Computed values

LC-ωPBE gives O [P41212, no. 92] (at 2 GPa) a calculated E_gap of 9.3 eV.
In the lab, SnS (Fm-3m) at ambient pressure shows a volume of 24.39 Å³/atom (diffraction). LC-ωPBE predicts that rock-salt SnS [Fm-3m] (at 4.5 GPa) has an atomic volume of 22 Å^3/atom.